DFT results

When NaCl-type SnSe (under uniaxial strain of -0.75% in the [001] direction) is calculated with GGA-PBE, the strain energy per atom is 0.608 meV/atom and the applied uniaxial stress (σ > 0 for tension) is -0.949 GPa.
We ran PBE+D4 on rock-salt LaAs (-1.5% equibiaxial strain in (110)) and found that its calculated band-gap energy is 0.00 eV.
When LaCeH6 (R-3m) is calculated with WC, the mean density of states in a window of roughly ±0.2 eV centred on E_F is 1.079 states/eV per atom, the spin polarisation of the electronic states near the Fermi level is 98.48 % and the maximum site-projected spin moment is 0.877 μB.
We ran HSE06@PBE on MgZnO2 (P3m1) (+1.6% uniaxial strain along [0001]) and found that its calculated band-gap energy is 3.42 eV. Experimentally, Mg0.5Zn0.5O (alloy) has a band gap of 4.5 eV (film, metastable solid solution).
We ran GGA-PBEsol on PdNiSi2 (Pmc21) and found that its cell volume per atom is 13.2 Å3/atom.
We ran GGA-PBEsol on TaP2 (C2/m) and found that its cell volume per atom is 15.6 Å3/atom.
When SnSiO4 (P2) (-0.75% uniaxial strain along [010]) is calculated with rigid-ion Morse (force field), the cell volume per atom is 15.9 Å3/atom.
When Mn3PtN (P-4m2) (-1.2% equibiaxial strain in (001)) is calculated with DFT-LDA, the mean density of states in a window of roughly ±0.4 eV centred on E_F is 0.937 states/eV per atom and the maximum site-projected spin moment is 2.535 μB.
When CSi7 (Pm) (under uniaxial strain of -3% in the [100] direction) is calculated with GFN1-xTB (tight binding), the mean density of states in a window of roughly ±0.2 eV centred on E_F is 0.039 states/eV per atom, the strain energy per atom is 9.908 meV/atom and the applied uniaxial stress (σ > 0 for tension) is -5.561 GPa.
We ran GGA-PBE on HfSi2O6 (C2) and found that its mean Hf-site bond distance (CN = 4) is 1.950 Å.
We ran HSE06@PBE on InAl5P2As4 (Pmm2) and found that its calculated smallest direct gap is 2.043 eV.
We ran SCC-DFTB (tight binding) on Si-III (+1.5% equibiaxial strain in (001)) and found that its strain energy per atom is 5.597 meV/atom and its avg. in-plane stress (+ = tension) is 3.154 GPa.
When L12 Ni3Fe is calculated with GGA-PBEsol (remark: without LO-TO splitting), the highest-frequency Γ mode without LO–TO splitting is 286 1/cm.
We ran GFN1-xTB (tight binding) on willemite-II Si3N4 ([001]–[110] shear strain: +1.12%) and found that its strain energy per atom is 0.534 meV/atom and its shearing stress (τ) is 1.463 GPa.
When zinc-blende AlSb (under uniaxial strain of -0.5% in the [111] direction) is calculated with MACE-MPA-0 (machine-learned potential), the cell volume per atom is 29.8 Å3/atom. Experiment gives unstrained AlSb (F-43m) a volume of 28.86 Å³/atom (diffraction).
We ran PET-MAD-S 1.6 (machine-learned potential) on InGaSb2 (P3m1) and found that its E_f is -0.20 eV per atom.
When rock-salt ZrN is calculated with GGA-PBEsol, the mean density of states in a window of roughly ±0.2 eV centred on E_F is 0.330 states/eV per atom, the Fermi velocity averaged over the Fermi surface is 10.26 10⁵ m/s, the Voigt–Reuss–Hill shear modulus is 163.6 GPa, the Hill-averaged Young's modulus is 408.3 GPa, the second-order elastic constant C11 is 588.4 GPa and the second-order elastic constant C12 is 110.8 GPa. In experiments on it, the shear modulus is 159 GPa (NaCl type), the Young's modulus is 510 GPa (fcc), the C11 is 471 GPa (rock salt) and the C12 is 88 GPa (295 K, neutron scattering).
When lead-tin yellow type I (Pb2SnO4) (P42/mbc) (-1.2% equibiaxial strain in (100)) is calculated with GGA-PBE, the strain energy per atom is 1.200 meV/atom and the avg. in-plane stress (+ = tension) is -0.766 GPa.
We ran PET-OMat-S (machine-learned potential) on TaCoAl2 (P4/mmm) and found that its E_f is -0.25 eV per atom.
When CdZn3SSe3 (R3m) (under uniaxial strain of -2% in the [1-100] direction) is calculated with SevenNet-l3i5 (machine-learned potential), the cell volume per atom is 24.1 Å3/atom.
We ran MACE-MPA-0+D3(BJ) (machine-learned potential) on Pb2SnTiO6 (P4mm) and found that its second-order elastic constant C11 is 245.4 GPa, its second-order elastic constant C12 is 76.65 GPa, its second-order elastic constant C13 is 79.66 GPa, its second-order elastic constant C33 is 128.7 GPa and its second-order elastic constant C44 is -25.23 GPa.
When MgV2F8 (I4/mmm) is calculated with PBE+U, the maximum site-projected spin moment is 1.930 μB.
When HfVSSe3 (P3m1) (under uniaxial strain of +1% in the [1-100] direction) is calculated with PBE+D3(BJ), the mean density of states in a window of roughly ±0.4 eV centred on E_F is 0.439 states/eV per atom, the spin polarisation of the electronic states near the Fermi level is 59.25 %, the maximum site-projected spin moment is 1.167 μB, the strain energy per atom is 0.603 meV/atom and the applied uniaxial stress (σ > 0 for tension) is 1.014 GPa.
We ran GGA-PBE on PrMnCo (Ima2) (+2.4% equibiaxial strain in (001)) and found that its cell volume per atom is 16.0 Å3/atom.
We ran PET-OMat-S (machine-learned potential) on LuYCo4 (F-43m) (remark: without LO-TO splitting) and found that its highest-frequency Γ mode without LO–TO splitting is 248 1/cm.
When Mg2CrB6 (P6/mmm) is calculated with PET-OMat-S (machine-learned potential) (remark: without LO-TO splitting), the highest-frequency Γ mode without LO–TO splitting is 831 1/cm.
When ScAl3O6 (R-3) is calculated with DFT-LDA (remark: doubtful), the hole effective mass m_h* harmonically averaged over directions is 1.620 m₀.
We ran DFT-LDA on Cr2S3 (R-3) and found that its lowest optical phonon frequency at Γ (imaginary shown as negative) is -87.23 1/cm.
We ran PBEsol+D3 on K2NiF4-type Sr2SnO4 (I4/mmm) (+1% equibiaxial strain in (001)) and found that its effective mass of electrons is 0.35 m₀.
When Mg2GeCo3O6 (P3m1) (lattice parameters set to Mg2CdCo3O6 values) is calculated with GGA-PBE, the mean density of states in a window of roughly ±0.4 eV centred on E_F is 0.671 states/eV per atom, the spin polarisation of the electronic states near the Fermi level is -90.14 % and the maximum site-projected spin moment is 2.590 μB.
When NbW2Mo (Pm) is calculated with PET-MAD-S 1.6 (machine-learned potential), the Voigt–Reuss–Hill shear modulus is 94.64 GPa, the Hill-averaged Young's modulus is 243.6 GPa, the Voigt-Reuss-Hill Poisson ratio ν_VRH is 0.287, the longitudinal wave velocity of the polycrystalline aggregate is 4.737 km/s, the speed of sound (shear waves, polycrystal) is 2.590 km/s and the Debye temperature (elastic) is 338.6 K.
We ran DFT-LDA on WTiS3Se (P3m1) and found that its mean density of states in a window of roughly ±0.2 eV centred on E_F is 0.281 states/eV per atom.